Measurements on BaO (Fm-3m) find a band gap of 4.2 eV (single crystal). mTASK gives B2 barium monoxide a calculated band gap of 3.36 eV.

SevenNet-l3i5 (machine-learned potential) gives trigonal Co4Ni3Pd3 (P3m1, no. 156) a shear modulus (Hill average) of 62.58 GPa, a Young's modulus (Hill average) of 169.6 GPa, an elastic constant C11 of 294.5 GPa, an elastic constant C12 of 166.2 GPa, an elastic constant C13 of 118.9 GPa and an elastic constant C33 of 361.2 GPa.

HSE06+D3 gives triclinic HfI2S2 (P-1, no. 2) (lattice parameters set to HfSe2I2 values) a calculated smallest direct gap of 2.432 eV.

SCAN predicts that monoclinic CdMnS2 (Cm, no. 8) (biaxially strained by -1% in the (100) plane) (remark: doubtful) has a hole mass (harmonic mean over directions) of 0.681 m_e.

PBEsol+DMFT gives AgCuCl6 (R-3) (at 1.5 GPa) a largest lasting moment of a d shell in the paramagnet of 0.005 μB and a largest instantaneous moment of a d shell of 0.288 μB.

MS-B86bl predicts that tetragonal B3CNi8 (P422, no. 89) (biaxially strained by +2.4% in the (110) plane) has a density of states within about 0.4 eV of the Fermi level of 0.617 states/eV per atom.

HSEsol predicts that tetragonal BiPd6Sc (P4/mmm, no. 123) has a calculated band gap of 0.00 eV.

Experiment gives AlGa2N3 (alloy, P63mc) a band gap of 4.09 eV (film, photoluminescence peak). HSE06@PBE predicts that monoclinic AlGa2N3 (Cm, no. 8) (Cm configuration, 50% heteroatomic pairs) has a calculated band gap of 3.94 eV.

r2SCAN gives monoclinic CaPb2SSnTe3 (Pm, no. 6) a hole mass (harmonic mean over directions) of 0.155 m_e.

r2SCAN gives BaSr2SnO (P4/mmm) a density of 5.081 g/cm³, a mean distance to the nearest neighbour of 2.842 Å and a lattice constant a of 5.227 Å.

PBEsol predicts that monoclinic Ag4Pd2Ti (C2/m, no. 12) has a formation energy of -0.18 eV/atom.

PBEsol+SOC predicts that rhombohedral Co2In2Ni (R3m, no. 160) has a density of states within about 0.2 eV of the Fermi level of 1.310 states/eV per atom, a largest spin moment on one atom of 1.517 μB and a largest orbital moment on one atom, in size of 0.115 μB.